First-principles data

MS2 gives Ga2AlBN4 (Pm) (remark: doubtful) a hole mass (harmonic mean over directions) of 0.842 m_e.
RPBE gives VWO5 (I4mm) (on the lattice of ZrWO5) a density of states within about 0.2 eV of the Fermi level of 0.436 states/eV per atom.
DFT (LDA) predicts that NbWS2Se2 (P3m1) has a density of states within about 0.2 eV of the Fermi level of 0.466 states/eV per atom.
DFT-PBEsol predicts that AuIn₂ (Fm3̄m, No. 225) has a volume of 23 Å³ per atom. Experiment gives AuIn2 (Fm-3m) a volume of 22.91 Å³/atom (diffraction).
DFT-PBEsol gives Cr2VTe4 (C2/m) a lattice constant a of 13.50 Å, a lattice constant b of 3.896 Å, a lattice constant c of 6.836 Å, a density of 7.066 g/cm³, a mean distance to the nearest neighbour of 2.685 Å and a β of the conventional cell of 119.6 °.
DFT-PBE predicts that cubic aluminum nitride (F4̄3m, No. 216) has a lattice constant a of 4.403 Å, a density of 3.190 g/cm³, a mean distance to the nearest neighbour of 1.906 Å, a shortest distance from Al to its first shell of neighbours of 1.906 Å and a longest distance from Al to its first shell of neighbours of 1.906 Å. When AlN (F-43m) is measured, a = 4.38 Å (zincblende, metastable polytype). When AlN (P63mc) is measured, the density is 3.2 g/cm³ (theoretical density).
PET-OMat-S (machine-learned potential) gives cubic double perovskite Sr₂GaSbO₆ a volume of 13 Å³ per atom.
TPSS gives Ba₃ZrNbSnO₉ (Amm2, No. 38) (remark: doubtful) a density of states within about 0.4 eV of the Fermi level of 0.208 states/eV per atom.